Simulation summary

TM gives CN₃Nb₄ [Pm, #6] a cell volume per atom of 11.9 Å3/atom.

WC predicts that AgGaSe₂ [P-4m2, #115] has a cell volume per atom of 24.5 Å3/atom. Experiment gives AgGaSe2 (I-42d) a volume of 24.26 Å³/atom (diffraction).

SevenNet-l3i5+D3(BJ) (machine-learned potential) gives Bi₂Mg₂Sr [I4/mmm, #139] (+2% biaxial strain in the (001) plane) a cell volume per atom of 31.3 Å3/atom.

LDA gives MnPd₅ [P-62m, #189] (remark: not the ground state) a cell volume per atom of 14.0 Å3/atom.

r2SCAN+SOC gives CaCdCu₄O₆ [Pmm2, #25] (+3% biaxial strain in the (100) plane) a cell volume per atom of 12.5 Å3/atom.

GFN1-xTB (tight binding) gives Ge7C [Amm2] a cell volume per atom of 21.5 Å3/atom.

MACE-MPA-0 (machine-learned potential) predicts that AuPt₅ [Cmmm, #65] has a cell volume per atom of 16.0 Å3/atom.

r²SCAN predicts that FSeZn [C2, #5] has a cell volume per atom of 21.0 Å3/atom.

LDA gives HfNbRuZn [I4/mmm, #139] a cell volume per atom of 15.8 Å3/atom.

PET-MAD-S 1.6 (machine-learned potential) gives Cu2TlAlS3Se [P1] a cell volume per atom of 21.0 Å3/atom.

PBEsol+D3(BJ) predicts that AlPSi [P3m1, #156] (-3% biaxial strain in the (0001) plane) has a cell volume per atom of 19.2 Å3/atom.

GGA-PBEsol predicts that Au₄CuSi [Cmmm, #65] has a cell volume per atom of 15.5 Å3/atom.

r²SCAN gives Cu₄SnZn [F-43m, #216] a cell volume per atom of 13.8 Å3/atom.

MACE-MPA-0 (machine-learned potential) gives HfMg₂Zn₂Zr₇ [I4mm, #107] a cell volume per atom of 21.6 Å3/atom.

r²SCAN gives Al₂InP₂Sb [Imm2, #44] a cell volume per atom of 24.7 Å3/atom.

MACE-MPA-0 (machine-learned potential) predicts that Hf₃InTi [Imm2, #44] (+1% uniaxial strain along [100]) has a cell volume per atom of 21.3 Å3/atom.

HSE predicts that GaPd [Pm-3m, #221] has a cell volume per atom of 14.7 Å3/atom. Experimentally, GaPd (P213) has a volume of 14.68 Å³/atom (295 K, diffraction).

LDA gives GaAl3PN2As [Pm] a cell volume per atom of 15.0 Å3/atom.

HSE predicts that Hf2InC MAX phase [P63/mmc] has a cell volume per atom of 17.6 Å3/atom.

SevenNet-l3i5 (machine-learned potential) predicts that Cr₂W [Fd-3m, #227] has a cell volume per atom of 13.2 Å3/atom.

MS0 predicts that CaFNSr [R3m, #160] has a cell volume per atom of 17.9 Å3/atom.

MS-PBEl predicts that L12 CrNi₃ [Pm-3m, #221] (-2% uniaxial strain along [001]) has a cell volume per atom of 10.9 Å3/atom.

mBEEF gives HfZrSi [Ima2] a cell volume per atom of 18.6 Å3/atom.

r²SCAN gives GaGeKS₄ [I-4, #82] a cell volume per atom of 25.9 Å3/atom.